Simulation summary

Experimentally, bulk CuGeO3 (orthorhombic chain germanate, Pmma) has a band gap of 3.5 eV (optical absorption). With HSE06+D3(BJ), we obtain for an ultrathin sheet of orthorhombic copper germanate (Pmma) (2 layers) (remark: not the ground state) a computed band-gap energy of 3.3 eV.
With rVV10, we obtain for an ultrathin sheet of orthorhombic TaMoSe₄ (Pmma) (2 layers) an electronic DOS in a window of about ±0.2 eV centered on the Fermi energy of 0.619 states/eV per atom.